| Crystal | Space group | System | Functional | Remark | Result | experiment |
|---|---|---|---|---|---|---|
| Al₂GaIn₂Sb₅ | #8 | - | mBJ | - | electron effective mass m* 0.06 m0 | - |
| W2CSi | R-3m | at 4.5 GPa | GGA-PBE | - | mean density of states in a window of roughly ±0.2 eV centred on E_F 0.534 states/eV per atom; mean magnitude of the group velocity on the Fermi surface 5.081 10⁵ m/s | - |
| ZrNb7 | P2/m | -2.25% biaxial strain in the (100) plane, other dimensions held | GGA-PBE | - | mean density of states in a window of roughly ±0.2 eV centred on E_F 1.461 states/eV per atom | - |
| Sb₂SiZn | #123 | - | r2SCAN meta-GGA | - | mean density of states in a window of roughly ±0.2 eV centred on E_F 0.426 states/eV per atom | - |
| SSeSn | #8 | - | PBE+D3(BJ) | doubtful: the k-points may have missed a band edge, or a crossing of bands | theoretical direct band gap 0.895 eV | - |
| monoclinic copper difluoride | #14 | - | r2SCAN meta-GGA | not the ground state | magnetic moment per atom 0.3 μB/atom | - |
| Cd₂MgS₄Zn | #156 | biaxially strained by +0.5% in the (0001) plane | GGA-PBEsol | - | lowest optical-branch frequency at the BZ center (negative for an imaginary mode) 33.70 cm-1; mean high-frequency relative permittivity 5.597; isotropically averaged refractive index n(λ → ∞) 2.366 | - |
| stishovite (silicon(IV) oxide) | #136 | - | HSE06@PBE | - | theoretical direct band gap 7.514 eV | optical gap 8.75 eV (single crystal, 290 K, optical absorption threshold) |
| zinc telluride (ZnTe) | #216 | biaxially strained by +2% in the (001) plane | GGA-PBEsol | - | lowest optical-branch frequency at the BZ center (negative for an imaginary mode) 179.5 cm-1 | - |
| AsMnNa | #129 | - | PET-OMat-S (machine-learned potential) | - | heat of formation -0.3 eV/atom | - |
| K2S2O4ClF | Pm | -2% uniaxial strain along [100] | GGA-PBEsol | - | atomic volume 20 Å³ per atom | - |
| HfSe₄Sn | #115 | pressurized to 1 GPa | GGA-PBEsol | - | mean density of states in a window of roughly ±0.2 eV centred on E_F 0.199 states/eV per atom | - |
| SSe₃W₂ | #164 | - | PBE+D3(BJ) | - | heat of formation -0.6 eV/atom | - |
| CdS₃Se₃Zn₅ | #156 | - | r2SCAN+D3(BJ) | - | theoretical direct band gap 1.636 eV | - |
| LaGeAlTiO6 | F-43m | - | GGA-PBEsol | - | electron effective mass m* 0.43 m0 | - |
| WMoSe4 | - | sheet | PBE+U | - | ionization potential (IP) 5.3 eV | - |
| AlAs₂Ga₂P | #6 | biaxially strained by +1% in the (001) plane | PBE+D3(BJ) | - | directionally averaged hole effective mass (harmonic mean) 0.158 m0 | - |
| BaSb₂Sr₂ | #36 | - | GGA-PBEsol | - | heat of formation -1.0 eV/atom | - |
| S₆SnTaTi | #156 | - | r2SCAN meta-GGA | doubtful: it includes the strain energy of another functional's geometry | heat of formation -1.1 eV/atom | - |
| AlInN₃Sc | #156 | P3m1 ordering, 25% unlike pairs | r2SCAN meta-GGA | - | atomic volume 11 Å³ per atom | - |
| zinc silicon nitride (ZnSiN₂) | #156 | biaxially strained by +3.6% in the (0001) plane | PET-OMAD-S (machine-learned potential) | - | strain energy 34.13 meV atom⁻¹; ⟨σ_∥⟩ (tension positive) 13.21 GPa | - |
| CsF₆KW | #216 | - | CHGNet 0.3.0 (machine-learned potential) | - | atomic volume 21 Å³ per atom | - |
| wurtzite gallium mononitride | #186 | - | PET-OMat-S (machine-learned potential) | - | C44 101.4 GPa; ν (Hill average) 0.222; Vickers hardness H_V from an empirical formula 17.60 GPa; polycrystalline longitudinal sound velocity 7.429 km s⁻¹; isotropic aggregate V_S 4.440 km s⁻¹; Debye temperature derived from elastic moduli 643.4 K | C44 105 GPa (wurtzite, single crystal, bulk), Poisson's ratio 0.18 (single crystal, 298 K), Vickers hardness 12 GPa (295 K), longitudinal speed of sound 7.8 km/s (from the single-crystal elastic constants), transverse speed of sound 4.44 km/s (from the single-crystal elastic constants), Debye temperature 600 K (298 K) |
| GaInO₆Y₂ | #187 | - | DFT-LDA | - | theoretical direct band gap 2.679 eV | - |